First-principles data

Calculations on PbB2SnO6 (space group R-3) with GGA-PBE yield a volume of 12.7 Å³/atom.
With r²SCAN, we obtain for GaBP2 (space group R3m, No. 160) a min. optical phonon freq. at Γ (imag. as negative) of 131.2 1/cm.
With optB88-vdW, we obtain for SnSiO4 (space group I-4) a Hill shear modulus of 10.10 GPa, a Young's modulus E in the Hill approximation of 26.84 GPa, a c11 of 46.10 GPa, a c12 of 5.39 GPa and a c13 of 25.59 GPa.
Calculations on CrC (space group P-6m2) (on the lattice of MoC) with GGA-PBE yield a magnetization M of 0.00 μB per atom.
Calculations on Cs2RbF3 (space group I4/mmm, No. 139) with GGA-PBEsol yield an average electron effective mass of 0.42 m_0.
Calculations on TiPt3SSe7 (space group Pm, No. 6) (under 2 GPa pressure) with r²SCAN yield a density of states N(E) averaged over approximately EF ± 0.4 eV of 0.198 states/eV per atom.
Calculations on Zr6AgGa2 (space group P-62m, No. 189) (at the lattice parameters of Zr6CoGa2) with GGA-PBE yield a computed bandgap energy of 0.00 eV.
Calculations on hcp indium metal with GGA-PBEsol yield a density of states N(E) averaged over approximately EF ± 0.2 eV of 0.453 states/eV per atom and an average vF of 13.97 10⁵ m/s.
With GGA-PBEsol, we obtain for ordered YSc0.5Al0.5N2 (space group R3m, No. 160) (R3m ordered phase, 30% dissimilar pairs) an energy relative to the R3m ordering with 20% unlike pairs of -4.084 meV/atom.
With r²SCAN, we obtain for niobium(IV) oxide (space group I41/amd, No. 141) (under biaxial strain of -1% in the (001) plane) a volume of 11.6 Å³/atom. In experiments on unstrained NbO2 (I41/a), the volume is 11.72 Å³/atom (diffraction).
Calculations on TiTa2V5C4 (space group P3m1, No. 156) (under biaxial strain of -1.5% in the (0001) plane) with GGA-PBEsol yield a density of states N(E) averaged over approximately EF ± 0.4 eV of 0.611 states/eV per atom, a total energy per atom referenced to zero strain of 8.730 meV/atom and an average in-plane stress (tensile positive) of -8.255 GPa.
Calculations on PtNi3Ge2Si2 (space group P4mm, No. 99) with rVV10 yield a density of states N(E) averaged over approximately EF ± 0.2 eV of 0.329 states/eV per atom.
Calculations on W2S3Se (space group P3m1) (+3% uniaxial strain along [11-20]) with PBE+D3(BJ) yield an average electron effective mass of 0.43 m_0.
Calculations on ordered Cd0.5Zn0.5S (space group P-4m2, No. 115) with BLYP yield a computed minimum direct band gap of 1.253 eV.
With EAM (force field), we obtain for hexagonal close-packed aluminium (remark: without LO-TO splitting) a highest-frequency Γ mode without LO–TO splitting of 296 1/cm.
With RPBE, we obtain for HfNiSi (space group F-43m) (+1.5% uniaxial strain along [001]) a volume of 16.6 Å³/atom.
With GGA-PBEsol, we obtain for Ti3Si3N8 (space group Pm, No. 6) a ρ of 3.413 g/cm³, a mean distance to the closest neighbouring atom of 1.786 Å, a length of lattice vector a of 7.606 Å, a cell parameter along the b axis of 3.044 Å, a lattice parameter c of 7.842 Å and an interaxial angle β in the conventional cell of 114.4 degrees.
With GGA-PBE, we obtain for ordered Sn0.125Si0.875 (space group Cm, No. 8) (remark: doubtful: it includes the strain energy of another functional's geometry) a heat of formation of 0.10 eV/atom.
Calculations on ordered Ta0.5Nb0.5C (space group P-6m2, No. 187) with PET-MAD-S 1.6 (machine-learned potential) yield a volume of 13.1 Å³/atom.
With RPBE, we obtain for an ultrathin sheet of molybdenum(IV) selenide an in-plane ⟨Y2D⟩ of 98.26 N/m.
With GGA-PBEsol, we obtain for cubic lead(II) titanate a computed minimum direct band gap of 1.597 eV.
Calculations on ordered Ga0.5Al0.5N (space group Pm, No. 6) with GGA-PBE yield a heat of formation of -0.93 eV/atom.
With PBE+D3(BJ), we obtain for InB7P8 (space group Pmm2, No. 25) (under 1.5 GPa pressure) a density of states N(E) averaged over approximately EF ± 0.4 eV of 0.091 states/eV per atom.
Calculations on ZrMoPt4Si6 (space group Pm, No. 6) ([001] axis strained by +1.5%, remaining dimensions unchanged) with GGA-PBEsol yield a mean distance to the closest neighbouring atom of 2.462 Å, a shortest Si–X distance (X in the first shell) of 2.404 Å and a maximum first-shell bond length around silicon of 2.901 Å.